First-principles data

At the DFT (PBE) level, SnBaF6 in R-3, rhombohedral shows an electron band mass of 0.64 m0.
According to GW (G0W0@PBEsol), rutile GeO2 in P42/mnm (-0.75% uniaxial strain along [001]) has a calculated VBM–CBM gap of 3.77 eV. Measurements on unstrained GeO2 (rutile, P42/mnm) find a band gap of 4.68 eV (10 K, optical absorption).
According to DFT-LDA, 3C-SiC in F-43m, cubic (uniaxial strain ∥ [001]: +1.2%) has a m_h* (harmonic average over directions) of 0.535 m0. Measurements on unstrained SiC (3C, F-43m) find a hole mass of 0.45 m_e.
According to DFT (PBEsol), pyrite-type RuS2 ((001)-plane biaxial strain: +1.5%) has a total energy per atom referenced to zero strain of 9.630 meV atom⁻¹ and a mean biaxial stress (tension positive) of 6.963 GPa.
At the DFT (PBEsol) level, HfZrTi2N4 in Pmmm (+1.6% biaxial strain in the (010) plane, other dimensions held) (remark: without LO-TO splitting) shows a maximum zone-center phonon frequency (no LO-TO splitting) of 580 1/cm.
According to DFT (PBE), Hf4C3N in Cmmm, orthorhombic (remark: doubtful: it includes the strain energy of another functional's geometry) has an E_f of -1.28 eV/atom.
At the r2SCAN meta-GGA level, NiRu in R-3m (+3.6% biaxial strain in the (0001) plane, other dimensions held) shows a N(E) within ~0.2 eV of E_F of 1.517 states/eV per atom, a Fermi velocity averaged over the Fermi surface of 3.019 10⁵ m/s, a total energy per atom referenced to zero strain of 57.98 meV atom⁻¹ and a mean biaxial stress (tension positive) of 19.32 GPa.
According to DFT (PBE), CuAu-ordered GaAlAs2 in P-4m2 has a calculated VBM–CBM gap of 0.85 eV.
According to AM05, L10 FeNi in P4/mmm, tetragonal ((001)-plane biaxial strain: +0.75%) has a total magnetic moment per atom of 1.63 Bohr magnetons per atom. When unstrained Fe0.5Ni0.5 (alloy, Fm-3m) is measured, the saturation moment per atom is 1.69 μB (experimental value quoted from Swartzendruber et al.).
At the DFT (PBE) level, MgZnGeO4 in I212121 (-1.2% uniaxial strain along [010]) shows an a-axis length of 6.803 Å, a length of lattice vector b of 7.053 Å, a lattice parameter c of 7.310 Å, a crystallographic density D_x of 4.286 g/cm^3, an average distance from each atom to its closest neighbor of 1.840 Å and a shortest Mg–X distance (X in the first shell) of 1.983 Å.
According to DFT (PBEsol), Sr2ZrVO6 in P4/mmm (+4.5% biaxial strain in the (001) plane, other dimensions held) (remark: doubtful: it includes the strain energy of another functional's geometry) has a total energy per atom referenced to zero strain of 89.45 meV atom⁻¹.
According to vdW-DF-cx, WSnS3Se in P3m1 (+1% biaxial strain in the (0001) plane) has a N(E) within ~0.2 eV of E_F of 0.276 states/eV per atom.
According to HSE06 hybrid DFT, a 2D sheet of ordered Zr0.5Ti0.5PCl has a calculated VBM–CBM gap of 2.48 eV.
At the MACE-MPA-0+D3(BJ) (machine-learned potential) level, Sn3ZrS8 in C2/m, monoclinic shows an E_f of -0.80 eV/atom.
According to r2SCAN meta-GGA, VSi2 in I4/mmm, tetragonal has a N(E) within ~0.2 eV of E_F of 0.382 states/eV per atom and a Fermi velocity averaged over the Fermi surface of 5.363 10⁵ m/s.
At the rVV10 level, rhombohedral BN shows a bulk modulus B_0 of 136 GPa. Experimentally, it has a bulk modulus of 33.4 GPa (rhombohedral, energy-dispersive XRD).
At the DFT (PBE) level, ordered LiTa0.5Nb0.5O3 in R-3, rhombohedral (uniaxial strain ∥ [11-20]: +3%) shows a total energy per atom referenced to zero strain of 6.100 meV atom⁻¹ and a uniaxial stress (tension positive) of 6.335 GPa.
At the DFT (PBE) level, a 2D sheet of BSb (+1% in-plane biaxial strain) shows a lowest Γ-point phonon frequency excluding acoustic modes (imaginary reported as negative) of 89.70 1/cm.
At the DFT (PBE) level, PbSb2O6-type CaSb2O6 in P-31m, trigonal shows an electron band mass of 0.41 m0.
According to HSE06 hybrid DFT, Sc2O3 in R-3c, rhombohedral (P = 2 GPa) has a calculated VBM–CBM gap of 6.09 eV. As measured, Sc2O3 (Ia-3) at ambient pressure has a band gap of 5.9 eV (single crystal).
At the HSE06+D3(BJ) level, ZnSnO2 in Pm, monoclinic (P = 16 GPa) shows a calculated VBM–CBM gap of 0.00 eV.
According to r²SCAN+rVV10, SnTiBa2O6 in P4/mmm, tetragonal (uniaxial strain ∥ [001]: -1%) has an electron band mass of 0.39 m0.
At the DFT (PBEsol) level, a 2D sheet of AuBr (+2% in-plane biaxial strain) shows a total energy per atom referenced to zero strain of 2.349 meV atom⁻¹ and a mean normal membrane stress (tension positive) of 0.437 N/m.
At the optB88-vdW level, TiWO4 in Cmmm, orthorhombic (P = 2 GPa) shows a N(E) within ~0.2 eV of E_F of 0.635 states/eV per atom.